Calculated properties

compound & space group & case & theory & remark & result & experimental value \\
\hline
NbVS3Te & P3m1 & - & rVV10 & - & magnetic moment 0.1 μB per atom & - \\
tetragonal Br1 P1 Zn2 & #115 & - & DFT-PBEsol & - & long-wavelength refractive index (mean over directions) 2.619 & - \\
trigonal Mn1 Te4 Ti1 & #164 & P = 1 GPa & r2SCAN+rVV10 & - & magnetic moment 0.5 μB per atom & - \\
tetragonal Mo5 Nb1 Ru2 & #139 & - & WC & - & density of states within about 0.2 eV of the Fermi level 1.233 states/eV per atom & - \\
monoclinic Ga1 Se1 & #12 & - & r2SCAN+D3(BJ) & - & lattice constant a 16.62 Å; lattice constant b 3.760 Å; lattice constant c 9.823 Å; density 4.996 g/cm³; mean distance to the nearest neighbour 2.436 Å; β of the conventional cell 104.9 ° & Ga1 Se1 (phase not stated): density 5.03 g/cm³ (298 K) \\
rhombohedral Cd5 Pb1 S6 & #146 & - & DFT (r2SCAN) & - & volume 27 Å³ per atom & - \\
orthorhombic H2 I1 Na1 S1 & #51 & - & DFT (r2SCAN) & - & volume 24 Å³ per atom & - \\
In4Al2AsPSb4 & C2 & at 3 GPa & hybrid DFT (HSE06) & - & longest distance from In to its first shell of neighbours 2.753 Å; change in volume -4.870 % & - \\
monoclinic Al2 Au2 Nb1 V1 & #12 & - & DFT-PBEsol & - & theoretical band gap 0.0 eV & - \\
trigonal C1 N2 Ta2 Zr1 & #156 & - & PET-MAD-S 1.6 (machine-learned potential) & - & formation energy -1.2 eV per atom & - \\
BeCd3SeTe3 & R3m & - & hybrid DFT (HSE06) & - & formation energy -0.5 eV per atom & - \\
tetragonal Al2 Ga1 In1 N4 & #111 & - & DFT (r2SCAN) & - & electron effective mass 0.22 electron masses & - \\
Mn4PtNi & Cmmm & - & DFT (r2SCAN) & doubtful: it relaxed to a cell whose proportions differ from the given one's by over 8% & formation energy -0.2 eV per atom & - \\
rhombohedral Ba1 O8 S2 Sr1 & #148 & P = 15 GPa & DFT (r2SCAN) & - & theoretical band gap 7.6 eV & - \\
rhombohedral Se2 Zr1 & #166 & - & DFT (LDA) & - & theoretical smallest direct gap 0.996 eV & Se2 Zr1 (P-3m1): smallest direct gap 1.61 eV \\
Cu2CdVS2Se2 & Fmm2 & - & DFT-PBEsol & - & volume 20 Å³ per atom & - \\
tetragonal As1 Bi2 K4 P1 Sr4 & #107 & - & hybrid DFT (HSE06) & - & lowest optical phonon at the zone centre (negative if imaginary) -27.80 cm⁻¹ & - \\
TaCr2 & Fd-3m & +2.25% biaxial strain in the (111) plane & PET-OMat-S (machine-learned potential) & - & energy relative to the unstrained cell 14.13 meV/atom; mean in-plane stress, positive in tension 7.141 GPa & - \\
Cu2ZrP2 & P-3m1 & - & PET-OMat-S (machine-learned potential) & - & lowest optical phonon at the zone centre (negative if imaginary) 105.5 cm⁻¹ & - \\
monoclinic Mg1 O2 V1 & #12 & - & LC-ωPBE & - & volume 10 Å³ per atom & - \\
Hf5In & P-62m & - & mBEEF & - & volume 21 Å³ per atom & - \\
orthorhombic B2 Ir2 Rh1 Sc1 & #65 & - & DFT (LDA) & doubtful: it includes the strain energy of another functional's geometry & formation energy -0.7 eV per atom & - \\
post-perovskite MgGeO3 & - & -0.5% (100) biaxial strain & TPSS & - & energy relative to the unstrained cell 0.804 meV/atom; mean in-plane stress, positive in tension -2.263 GPa & - \\
orthorhombic Ga2 Ru1 & #70 & +2.25% (001) biaxial strain & MACE-MPA-0 (machine-learned potential) & - & energy relative to the unstrained cell 10.49 meV/atom; mean in-plane stress, positive in tension 4.969 GPa & - \\